At the optB88-vdW level, Ni3Ta (space group P2_1/m) shows a magnetic moment per atom of 0.00 Bohr magnetons per atom.
At the rVV10 level, K2ZnSn2Se6 (space group P4/ncc) shows an atomic volume of 30.5 Å³ per atom. In the lab, it shows a volume of 29.55 Å³/atom (293 K, diffraction).
At the LAK level, PbLi2GeS4 (space group I-42m) shows a formation enthalpy of -0.99 eV atom⁻¹.
According to MS2, K2MgC2O6 (space group R-3m) has a lattice parameter along the a axis of 5.142 Å and a c-axis length of 17.359 Å. In experiments on it, a = 5.154, c = 17.288 Å (single crystal, synchrotron single-crystal XRD).
At the vdW-DF3-opt2 level, CaSnO3 (space group Pnma) shows a C33 of 242 GPa, a C44 of 71.2 GPa and a C66 of 90.7 GPa.
At the AM05 level, Al shows an orientation-averaged shear modulus G of 37.0 GPa, a polycrystalline elastic modulus E of 97.4 GPa, an isotropic Poisson ratio ν of 0.314, a C11 of 128 GPa, a C12 of 67.4 GPa and a C13 of 67.4 GPa. Experimentally, it has a shear modulus of 26.2 GPa (fcc, 99.996 mass% purity), a Young's modulus of 70 GPa (bulk), a Poisson's ratio of 0.34 (face-centered cubic), a C11 of 107.3 GPa (fcc, single crystal) and a C12 of 60.9 GPa (fcc, single crystal, 298 K).
According to r²SCAN, GaTi2 (space group P6_3/mmc) has a magnetic moment per atom of 0.25 Bohr magnetons per atom.
At the LDA level, cubic BAs (space group F-43m) shows an electronic dielectric constant of 9.66.
At the LAK level, SnCaSiO5 (space group C2/c) shows a formation enthalpy of -2.74 eV atom⁻¹.
At the r²SCAN level, B20 RuGe shows a formation enthalpy of -0.26 eV atom⁻¹.
At the HSE06+D3 level, orthorhombic PdSe2 (space group Pbca) shows a highest Γ-point phonon frequency including LO-TO splitting of 291 cm^-1.
According to HSE06+D3, monoclinic ZrLi2O3 has a formation enthalpy of -2.94 eV atom⁻¹. In the lab, it shows a formation enthalpy of -1762 kJ/mol (298 K, Kubaschewski's thermochemical tables).
According to DD-RSH-CAM, sapphire (Al2O3) (on the r2SCAN structure) has a theoretical band-gap energy of 10.07 eV. In experiments on Al2O3 (R-3c), the band gap is 8.7 eV (hR10, ceramic, >99% purity).
At the HSE level, Al14Ca12O33 (space group I-4) (remark: the highest polar mode's) shows a zone-center TO phonon frequency of 933 cm^-1.
At the r²SCANh level, MoI2 (space group Cmce) shows a Mo spin moment of 0.00 μB.
According to GLLB-SC, NiO (space group Fm-3m) (on the r2SCAN+U structure) has a theoretical minimum direct band gap of 3.12 eV. Experimentally, NiO (R-3m) has a band gap of 4.0 eV (powder, O K-edge x-ray emission and absorption).
At the PBE+D3 level, Bi5Ti3Cs (space group P6/mmm) shows a formation enthalpy of -0.30 eV atom⁻¹.
According to rVV10, Heusler SnMnRh2 (remark: in its own antiferromagnetic order) has a magnetic moment per atom of 0.00 Bohr magnetons per atom. As measured, it has a saturation moment per atom of 0.775 μB (L2_1).
According to GGA-PBE, LaIr3 (space group R-3m) has a formation enthalpy of -0.53 eV atom⁻¹.
According to SCAN, alpha-MnAs (space group P6_3/mmc) has an atomic volume of 17.0 Å³ per atom. As measured, MnAs (Pnma) has a volume of 16.73 Å³/atom (diffraction).
According to vdW-DF3-opt2, LiGaO2 (space group Pna21) has a lattice parameter along the a axis of 5.420 Å, a b lattice parameter of 6.371 Å and a c-axis length of 5.041 Å. Experimentally, it has a = 5.402, b = 6.372, c = 5.007 Å (orthorhombic wurtzite-like, 300 K, Pna21 setting, on the paper's own axes).
At the CAM-B3LYP level, Sc2ZnS4 (space group Fd-3m) (on the r2SCAN structure) shows a theoretical minimum direct band gap of 4.27 eV. Experiment gives it a band gap of 2.1 eV (spinel).
At the RPBE level, brownmillerite-type Co2Sr2O5 (space group Ima2) shows a formation enthalpy of -1.66 eV atom⁻¹.
According to PBE0, Cd4P2I3 (space group Pbca) (on the r2SCAN+rVV10 structure) has a theoretical minimum direct band gap of 3.04 eV.
At the PBE+D3 level, fct PtFe (remark: in its own antiferromagnetic order) shows a magnetic moment per atom of 0.00 Bohr magnetons per atom. As measured, it has a net moment of 1.7 μB/atom.
At the vdW-DF-cx level, MnCsBr3 (space group P6_3/mmc) shows an orientation-averaged shear modulus G of 8.33 GPa, a polycrystalline elastic modulus E of 21.3 GPa, an isotropic Poisson ratio ν of 0.278, a C11 of 30.4 GPa, a C12 of 9.5 GPa and a C13 of 5.8 GPa.
According to HSE06+D3, thenardite-type Cd2SiO4 has a compression modulus of 133 GPa. As measured, it has a bulk modulus of 119.5 GPa (by diffraction, on a single crystal).
At the r²SCAN+rVV10 level, YbCl2 (space group Pbca) shows a lattice parameter along the a axis of 6.585 Å, a b lattice parameter of 12.816 Å and a c-axis length of 6.867 Å. When it is measured, a = 6.7, b = 13.18, c = 6.96 Å (diffraction, on the paper's own axes).
According to optB88-vdW, BaIn2O4 (space group P21/c) has a lattice parameter along the a axis of 10.477 Å, a b lattice parameter of 5.892 Å, a c-axis length of 14.566 Å and a β angle of 109.86 °.
According to revTPSS, rock salt MgS (space group Fm-3m) has a formation enthalpy of -1.56 eV atom⁻¹. In the lab, it shows a formation enthalpy of -347 kJ/mol (298 K).
According to B3LYP, wurtzite CdSe has a highest Γ-point phonon frequency including LO-TO splitting of 196 cm^-1. Measurements on CdSe (P63mc) find a zone-centre LO phonon of 211 cm⁻¹ (wurtzite, single crystal, A1).
At the BLYP level, EuSe2 (space group I4/mcm) shows a magnetic moment per atom of 2.32 Bohr magnetons per atom. Experimentally, EuSe2 (I4/mcm) has a saturation moment per atom of 2.333 μB (tetragonal, single crystal, in a saturating field, 2 K, isothermal magnetisation).